Q: What does HLE16 give for a neutral vacancy on the Sn sublattice (VSn) in a sheet of S$_{4}$SnTe (36-atom cell)?
A: The ionization potential is 7.81 eV.

Task: estimate the HSEsol result for an atomically thin sheet of SSeSn [C2/m] (1 layer).
Answer: calculated bandgap 1.58 eV
When SSeSn (alloy, P-3m1) is measured, the band gap is 1.59 eV (nanostructure, diffuse reflectance).

Q: What does HSE06 give for NaLiMn2Cl6 [R3]?
A: The CBM effective mass is 2.75 mₑ.

Q: What does r2SCAN give for a Cl dopant on an O site (ClO) (site 3 of 3) in Ge$_{2}$Lu$_{2}$O$_{7}$ [C2/m] (1 in 21)?
A: The total spin magnetic moment of the cell is 1 Bohr magnetons and the largest local spin magnetic moment μ$_{spin}$ is 0.146 Bohr magnetons.

Task: estimate the r2SCAN+D3(BJ)-ATM result for Br substituting for I (site 1 of 3) in CsBe2I5 [C2] (1 in 20) (remark: doubtful: it includes the strain energy of another functional's geometry).
Answer: substitution energy E$_{sub}$ -0.59 eV

Task: estimate the r2SCAN result for CuGe$_{2}$PdSr [I$\bar{4}$m2].
Answer: unit-cell parameter a 4.338 Å and c lattice constant 10.21 Å

Task: estimate the PBEsol result for a (110) film of Ca2PdAu (about 10 Å thick).
Answer: work function Φ 2.84 eV

Q: What does r2SCAN+D3(BJ) give for Cl$_{2}$La$_{2}$Pb [P$\bar{3}$m1]?
A: The unit-cell parameter a is 4.701 Å and the c lattice constant is 8.043 Å.